DFT (PBE) run on ordered In0.4Ga0.6P0.6As0.4 (Cm) finished: lowest optical phonon at the zone centre (negative if imaginary) = 50.73 cm⁻¹
r2SCAN meta-GGA run on Co2InSn (P4mm), pressure: 4 GPa finished: net magnetic moment = 0.63 μB per atom
r2SCAN meta-GGA run on antifluorite magnesium stannide (Fm-3m) (remark: doubtful: the gap is so narrow that the bands may be inverted) finished: mean electron effective mass = 0.20 electron masses [experiment: electron mass 0.37 m_e (antifluorite, density-of-states)]
PBE+D3(BJ) run on InAlSe2Te (Cm), +0.75% [100] uniaxial strain finished: density of states within about 0.2 eV of the Fermi level = 0.124 states/eV per atom, energy relative to the unstrained cell = 0.236 meV/atom, uniaxial stress, positive in tension = 0.423 GPa
DFT-LDA run on In2SSe2 (P-3m1) finished: volume = 23.8 Å³ per atom
DFT (PBEsol) run on wurtzite aluminum phosphide (P6_3mc) finished: lowest optical phonon at the zone centre (negative if imaginary) = 97.84 cm⁻¹, mean electronic relative permittivity = 8.409 [experiment: AlP (zinc-blende, F-43m): electronic permittivity 7.5]
SevenNet-l3i5 (machine-learned potential) run on ordered Mg0.5Zn0.5O (P3m1), pressure: 3 GPa finished: volume = 12.0 Å³ per atom
DFT (PBEsol) run on HfZr2Nb2O10 (R-3m) finished: calculated band gap = 0.00 eV
r²SCAN+rVV10 run on ordered PbS0.5Se0.5 (Amm2) finished: calculated smallest direct gap = 1.219 eV [experiment: PbS0.5Se0.5 (alloy, Fm-3m): band gap 0.33 eV (300 K)]
DFT (PBEsol) run on epsilon-Hf3N2, +2% [0001] uniaxial strain finished: density of states within about 0.2 eV of the Fermi level = 0.339 states/eV per atom
HSE06@PBE run on fluorite-type silica (Fm-3m) finished: calculated band gap = 3.63 eV [experiment: SiO2 (amorphous, fused silica): band gap 8.9 eV]
PET-OMAD-S (machine-learned potential) run on ordered BeSe0.25Te0.75 (P-4m2) finished: volume = 20.8 Å³ per atom
DFT (PBE) run on hexagonal MnNiGe, (0001) in-plane biaxial strain of -1% finished: net magnetic moment = 0.95 μB per atom
DFT (PBEsol) run on LiCaGaAs2 (P3m1) (remark: doubtful) finished: elastic constant C44 = 34.47 GPa, Poisson's ratio (Hill average) = 0.243, longitudinal speed of sound in a polycrystal = 4.696 km/s, transverse speed of sound in a polycrystal = 2.735 km/s, elastic Debye temperature = 328.2 K
r²SCAN+D3(BJ) run on VMo3Te2S6 (Pm), uniaxially strained by +1.6% along [100], zero transverse strain finished: density of states within about 0.4 eV of the Fermi level = 0.356 states/eV per atom, energy relative to the unstrained cell = 2.843 meV/atom, uniaxial stress, positive in tension = 2.820 GPa
rSCAN run on silver arsenate (P-43n) finished: calculated band gap = 0.00 eV [experiment: band gap 1.55 eV (powder, diffuse reflectance)]
PET-MAD-S 1.6+D3(BJ) (machine-learned potential) run on ordered RbMg0.5Zn0.5F3 (P4/mmm) (remark: without LO-TO splitting) finished: highest zone-center phonon frequency = 433 cm⁻¹
DFT (PBE) run on cubic perovskite SrNbO3 (Pm-3m), +2.4% uniaxial strain along [111] (remark: doubtful) finished: density of states within about 0.2 eV of the Fermi level = 0.241 states/eV per atom
DFT (PBEsol) run on ordered W0.75Mo0.25O3 (Pmm2), -3% [001] uniaxial strain finished: calculated band gap = 0.32 eV
SCAN run on Cs2SnAs2 (Ibam) finished: hole mass (harmonic mean over directions) = 1.008 m_e
r²SCAN+rVV10 run on germanium selenide, ultrathin sheet, biaxially strained in plane by +2.25% finished: electron affinity = 4.40 eV
DFT (PBEsol) run on FeCoPdCu (Pmmm) finished: volume = 12.2 Å³ per atom
PBE+D3(BJ) run on BiVC2 (R3m) finished: lattice constant a = 3.350 Å, lattice constant c = 20.34 Å, density = 7.153 g/cm³, mean distance to the nearest neighbour = 2.016 Å
DFT (PBEsol) run on LaCuSTe (P21/c), -0.75% biaxial strain in the (010) plane finished: volume = 22.4 Å³ per atom [experiment: unstrained LaCuSTe (P21/c): volume 23.46 Å³/atom (153 K, diffraction)]
LDA (VWN) run on PbZn5S6 (P3m1) finished: mean electron effective mass = 0.80 electron masses
PET-OMAD-S (machine-learned potential) run on Cs2Ge2Cl3Br3 (Cm), +0.75% shear strain between [001] and [010] finished: energy relative to the unstrained cell = 0.017 meV/atom, shear stress = 0.037 GPa
SevenNet-0 (machine-learned potential) run on Ni8SiGe7 (Pm), +0.8% biaxial strain in the (001) plane finished: energy relative to the unstrained cell = 0.612 meV/atom, mean in-plane stress, positive in tension = 0.938 GPa
DFT (PBEsol) run on alpha-Si3N4 (P31c), -1.2% biaxial strain in the (0001) plane (remark: without LO-TO splitting) finished: highest zone-center phonon frequency = 1031 cm⁻¹ [experiment: unstrained Si3N4 (P31c): highest zone-centre phonon 1034 cm⁻¹ (powder, Raman spectroscopy at room temperature)]
PET-MAD-S 1.6 (machine-learned potential) run on GeSiCSn (Cm), (001) in-plane biaxial strain of +1.5% finished: volume = 18.6 Å³ per atom
DFT (PBE) run on PbZnTe2, ultrathin sheet, biaxially strained in plane by -0.5% (remark: without LO-TO splitting) finished: highest zone-center phonon frequency = 200 cm⁻¹
SevenNet-0 (machine-learned potential) run on molybdenum diphosphide (C2/m) (remark: without LO-TO splitting) finished: highest zone-center phonon frequency = 350 cm⁻¹
r²SCAN0 run on ordered Cd0.25Zn0.75S0.5Se0.5 (P3m1), +1.2% [1-100] uniaxial strain finished: calculated smallest direct gap = 2.733 eV